Computed values

## RuReO4 [I41md]
DFT (r2SCAN) results
magnetization M: 0.00 μB per atom

## triclinic Cl<sub>6</sub>O<sub>2</sub>S<sub>2</sub> [P-1]
r2SCAN+rVV10 results
cell volume per atom: 25.1 Å³ per atom

## LuIr2Al [Fm-3m], no spin
DFT (r2SCAN) results
computed energy gap: 0.00 eV

## orthorhombic Al<sub>2</sub>CuNi [Cmmm]
DFT (r2SCAN) results
cell volume per atom: 12.3 Å³ per atom

## orthorhombic GaHg<sub>2</sub>Se<sub>4</sub>Tl [I222]
DFT (r2SCAN) results
cell volume per atom: 29.4 Å³ per atom

## tetragonal AsBaGeZn<sub>2</sub> [I4mm]
r2SCAN+rVV10 results
cell volume per atom: 22.6 Å³ per atom

## double perovskite Cl<sub>6</sub>Cs<sub>2</sub>NaY
GW (G0W0 from r2SCAN) results
computed energy gap: 8.46 eV

## NiAs2O6 [P-31m]
DFT (r2SCAN) results
mass per unit volume: 5.79 g/cc
energy relative to competing phases: -59 meV/atom
cohesive energy (E<sub>coh</sub>): 4.36 eV per atom

## Li2TiTeO6 [Pnn2]
hybrid DFT (HSE06) results
computed energy gap: 4.23 eV
lab value: band gap = 3.67 eV

## tetragonal Ca<sub>2</sub>SSe<sub>2</sub>Sr [I4mm]
vdW-DF-cx results
magnetization M: 0.00 μB per atom

## PmAu4Zn2 [I4/mmm]
DFT (r2SCAN) results
formation energy per atom: -0.56 eV per atom

## K4Zr3Sn2S10 [P-1]
r2SCAN+rVV10 results
formation energy per atom: -1.50 eV per atom

## modified pyrochlore CrF<sub>6</sub>NiRb [Imma]
DFT (r2SCAN) results
remark: the magnetic order is undecided
magnetization M: 0.11 μB per atom

## cubic Br<sub>6</sub>CrCs<sub>2</sub>Na [Fm-3m]
DFT-PBE results
formation energy per atom: -1.38 eV per atom

## tetragonal O<sub>5</sub>SSi [I422]
DFT (r2SCAN) results
magnetization M: 0.00 μB per atom

## cubic F<sub>6</sub>MnTl<sub>2</sub> [F-43m], transition: Néel
r2SCAN+U linear response results
mean-field T_N from linear-response exchange constants: 67 K
linear-response Curie–Weiss temperature Θ<sub>CW</sub>: -188 K